Computed values

crystal; symmetry; case; experiment; functional; calculated electronic band gap [eV]
double perovskite Sr2CrNbO6; -; opposite spins on successive (111) layers; Sr2CrNbO6 (Fm-3m): band gap = 2.36 eV (diffuse reflectance); HSE06; 3.9
Si2H7NS; Cc; -; -; evGW0@r2SCAN; 5.2